At the LDA level, a chalcopyrite-type copper indium ditelluride(1 1 0) slab (8.7 Å thin film) shows an IP of 4.85 eV.
According to GGA-PBE, C$_4$Hf$_2$NbTa [C2/m] has a formation enthalpy of -0.85 eV/atom.
At the LDA level, a freestanding sheet of In$_2$SSe [P-3m1] (1L) (remark: doubtful) shows a CBM depth below vacuum of 4.61 eV.
According to GGA-PBEsol, As at the S position in spinel CuS$_4$Ti$_2$ [Fd-3m] (6.25% As-doped) (remark: doubtful) has an average DOS within approximately ±0.4 eV of the Fermi level of 0.421 states/eV per atom.
According to r²SCAN, Li at the Be position in beta-beryllia (substitution level 1/16) has a cell parameter a of 4.636 Å, a c lattice constant of 2.714 Å, an avg. dopant–NN distance (4 neighbors) of 1.832 Å and a lattice volume change on a per-atom basis of 2.113 %.
At the LDA level, rhombohedral Bi [R-3m] shows an average volume per atom of 33.6 Å³/atom. In experiments on Bi (R-3m), the volume is 35.07 Å³/atom (78 K, diffraction).
At the GGA-PBE level, a neutral Mo-site vacancy (next to 6 S) in Mo$_2$S$_3$Se [P-3m1] (36-atom cell, chemical potentials of the pure elements) (remark: doubtful: it includes the strain energy of another functional's geometry) shows a formation energy of 6.45 eV.
According to GGA-PBEsol, the (100) surface of VS2 [P42/mnm] (8.5 Å film) has an average nearest-neighbor distance ⟨d$_{NN}$⟩ of 2.241 Å, a slab thickness d between the centres of the outermost atoms of 8.206 Å and a separation of the closest pair of atoms of 2.205 Å.
According to SCAN, a neutral Pb antisite on the Te site (site 2 of 3) in Ge$_3$PbTe$_4$ [Cm] (24-atom cell, chemical potentials of the pure elements) (remark: doubtful: it includes the strain energy of another functional's geometry) has a formation energy of 1.43 eV.
At the GGA-PBEsol level, a Fe$_2$SeTe(11-20) slab [R-3m] (3.6 Å thin film) (remark: doubtful) shows a workfunction of 4.37 eV.
At the r²SCAN level, orthorhombic ruthenium diboride shows a cell parameter a of 2.871 Å, a b of 4.641 Å and a c lattice constant of 4.037 Å. Measurements on it find a = 2.867 Å (Quoted from Roof and Kempter, on the paper's own axes).
According to GGA-PBE, a neutral Al-on-In antisite (site 3 of 3) in In3AlN4 [R3m] (32-atom cell) has a mean outward NN displacement Δr around the defect of -0.197 Å and a maximum host-atom displacement of 0.233 Å.
According to r²SCAN, dicopper oxide (Cu$_2$O) [Pn-3m] has a theoretical band gap of 0.82 eV. Experiment gives it a band gap of 2.1 eV (cuprite).
According to r²SCAN, a neutral Ti-site vacancy (site 1 of 3) in N$_7$Nb$_2$Ti$_5$ [C2/m] (calculated in a cell of 42 atoms) has an average DOS within approximately ±0.4 eV of the Fermi level of 0.394 states/eV per atom.
According to GGA-PBE, MgS$_5$Zn$_4$ [R3m] has an average volume per atom of 20.7 Å³/atom.
According to MACE-MPA-0 (machine-learned potential), AsGa$_3$NP [Cm] has a G$_{VRH}$ of 36.56 GPa, a Young's modulus (Voigt–Reuss–Hill average) of 93.25 GPa, a ν$_{VRH}$ of 0.275, an empirically predicted hardness H$_V$ of 5.521 GPa, an aggregate compressional wave velocity V$_P$ of 4.874 km s⁻¹ and a polycrystalline shear wave velocity of 2.714 km s⁻¹.